DFT results

MACE-MPA-0 (machine-learned potential) predicts that GaP has a formation energy of -0.43 eV/atom. In experiments on it, the formation enthalpy is -102.5 kJ/mol (cubic, 298 K).
AM05 gives antifluorite Mg<sub>2</sub>Sn in No. 225 a shear modulus (Hill average) of 26.68 GPa, a Young's modulus (Hill average) of 66.30 GPa, an elastic constant C11 of 73.16 GPa, an elastic constant C12 of 27.86 GPa, an elastic constant C44 of 29.76 GPa and a Poisson's ratio (Hill average) of 0.243. Experimentally, it has a shear modulus of 34.2 GPa (single crystal, isotropic average of measured single-crystal elastic constants), a C11 of 82 GPa, a C12 of 20.8 GPa (300 K) and a C44 of 36.6 GPa (sound velocities).
SevenNet-l3i5 (machine-learned potential) gives Cr3Si-type Nb<sub>3</sub>Sb (-0.8% biaxial strain in the (001) plane) an energy relative to the unstrained cell of 2.189 meV/atom and a mean in-plane stress, positive in tension of -2.351 GPa.
SevenNet-l3i5 (machine-learned potential) predicts that CaZn<sub>5</sub> in No. 191 has a volume of 18.0 Å³/atom.
r2SCAN+SOC predicts that NbWCN in Fdd2 has a density of states within about 0.4 eV of the Fermi level of 0.113 states/eV per atom.
PBE+D4 predicts that LaIn<sub>2</sub>N<sub>3</sub> in No. 164 (P-3m1 order with 33% unlike pairs) has a calculated band gap of 0.34 eV.
DFT (PBEsol) predicts that Sc<sub>2</sub>O<sub>3</sub> in No. 60 has a hole mass (harmonic mean over directions) of 1.344 m_e.
DFT (PBE) predicts that rutile NbO<sub>2</sub> has a formation energy of -2.57 eV/atom. In experiments on it, the formation enthalpy is -797 kJ/mol (rutile type).